Compound; Symmetry; Case; Theory; Remark; Result; lab value
RbKLi2Se2; P4mm; +3% biaxial strain in the (110) plane; r2SCAN; -; "length of lattice vector a 4.597 Å; cell parameter along the c axis 7.626 Å; volumetric mass density 3.057 g/cc; avg. NN distance r_NN 2.915 Å; minimum first-shell coordination distance d_min of Rb 3.421 Å; longest center-to-vertex distance in the Rb coordination polyhedron 3.582 Å"; -
Al₂PSb; P3m1; at p = 2 GPa; r2SCAN; -; "length of lattice vector a 4.062 Å; cell parameter along the c axis 6.732 Å; volumetric mass density 3.567 g/cc; avg. NN distance r_NN 2.434 Å; minimum first-shell coordination distance d_min of P 2.361 Å; longest center-to-vertex distance in the P coordination polyhedron 2.439 Å"; -
Rh₅Ag₂; I4/mmm; uniaxial [001] strain of +2%; r2SCAN; -; "length of lattice vector a 2.705 Å; cell parameter along the c axis 28.33 Å; volumetric mass density 11.70 g/cc; avg. NN distance r_NN 2.672 Å; minimum first-shell coordination distance d_min of Ag 2.705 Å; longest center-to-vertex distance in the Ag coordination polyhedron 2.984 Å"; -
Ru3AuAl4; Pmmm; -; r2SCAN; -; "length of lattice vector a 3.089 Å; b 4.199 Å; cell parameter along the c axis 8.474 Å; volumetric mass density 9.189 g/cc; avg. NN distance r_NN 2.546 Å"; -
Ge₃Si₂C; I4̄m2; at p = 5 GPa; r2SCAN; -; "length of lattice vector a 3.640 Å; cell parameter along the c axis 15.60 Å; volumetric mass density 4.596 g/cc; avg. NN distance r_NN 2.204 Å; minimum first-shell coordination distance d_min of Si 2.306 Å; longest center-to-vertex distance in the Si coordination polyhedron 2.315 Å"; -
rhombohedral lanthanum ferrite; -; (0001)-plane biaxial strain: -2.4%; r2SCAN; -; "length of lattice vector a 5.477 Å; cell parameter along the c axis 13.61 Å; volumetric mass density 6.839 g/cc; avg. NN distance r_NN 2.060 Å; minimum first-shell coordination distance d_min of Fe 1.976 Å; longest center-to-vertex distance in the Fe coordination polyhedron 1.976 Å"; unstrained LaFeO3 (orthorhombic perovskite, Pbnm setting, Pnma): density 6.656 g/cm³ (X-ray density)
Ir₂CaGe₂; Fmmm; -; r2SCAN; -; "length of lattice vector a 5.881 Å; b 5.880 Å; cell parameter along the c axis 10.37 Å; volumetric mass density 10.55 g/cc; avg. NN distance r_NN 2.602 Å; avg. distance from Ca to its 16 NNs 3.269 Å"; -
SnCd₄Se₅; I4/mmm; -; r2SCAN; -; "length of lattice vector a 4.066 Å; cell parameter along the c axis 28.74 Å; volumetric mass density 6.734 g/cc; avg. NN distance r_NN 2.831 Å"; -
AlV₂; Cmcm; -; r2SCAN; -; "length of lattice vector a 4.251 Å; b 9.386 Å; cell parameter along the c axis 4.161 Å; volumetric mass density 5.156 g/cc; avg. NN distance r_NN 2.554 Å"; -
AlInZr₆; Pm3̄; -; r2SCAN; -; "length of lattice vector a 5.594 Å; volumetric mass density 6.536 g/cc; avg. NN distance r_NN 2.858 Å"; -
CuBiSeO; P4/nmm; at p = 6 GPa; PBEsol; -; "length of lattice vector a 3.850 Å; cell parameter along the c axis 8.588 Å; volumetric mass density 9.587 g/cc; avg. NN distance r_NN 2.375 Å; minimum first-shell coordination distance d_min of Se 2.450 Å; longest center-to-vertex distance in the Se coordination polyhedron 2.450 Å"; "CuBiSeO (P4/nmm) at ambient pressure: density 8.9 g/cm³ (298 K, theoretical density from unit cell); CuBiSeO (tetragonal layered, LaFeAsO-type, P4/nmm) at ambient pressure: a = 3.928, c = 8.931 Å (298 K, powder XRD)"
TiSn₄S₄Se₆; P3m1; -; r²SCAN+D3(BJ); -; "length of lattice vector a 3.714 Å; cell parameter along the c axis 30.38 Å; volumetric mass density 5.147 g/cc; avg. NN distance r_NN 2.610 Å; minimum first-shell coordination distance d_min of Sn 2.588 Å; longest center-to-vertex distance in the Sn coordination polyhedron 2.681 Å"; -
Ti₂HfSiO₈; Cmm2; at p = 1.5 GPa; HSE06; -; "length of lattice vector a 6.377 Å; b 6.442 Å; cell parameter along the c axis 5.916 Å; volumetric mass density 5.880 g/cc; avg. NN distance r_NN 1.863 Å; minimum first-shell coordination distance d_min of Ti 1.917 Å"; -
Mn₂CaAs₂; P3̄m1; -; r2SCAN; not the ground state; "length of lattice vector a 4.285 Å; cell parameter along the c axis 7.069 Å; volumetric mass density 4.428 g/cc; avg. NN distance r_NN 2.693 Å; minimum first-shell coordination distance d_min of Mn 2.602 Å; longest center-to-vertex distance in the Mn coordination polyhedron 2.673 Å"; a = 4.239, c = 7.027 Å (X-ray diffraction)
HfSc₂Te₄; Cmmm; (001)-plane biaxial strain: +1%; r2SCAN; -; "length of lattice vector a 8.470 Å; b 11.66 Å; cell parameter along the c axis 4.041 Å; volumetric mass density 6.477 g/cc; avg. NN distance r_NN 2.920 Å; minimum first-shell coordination distance d_min of Te 2.916 Å"; -
GaScN₂; R3̄m; at p = 5 GPa; r2SCAN; -; "length of lattice vector a 3.097 Å; cell parameter along the c axis 14.76 Å; volumetric mass density 5.799 g/cc; avg. NN distance r_NN 2.155 Å; minimum first-shell coordination distance d_min of Sc 2.202 Å; longest center-to-vertex distance in the Sc coordination polyhedron 2.202 Å"; -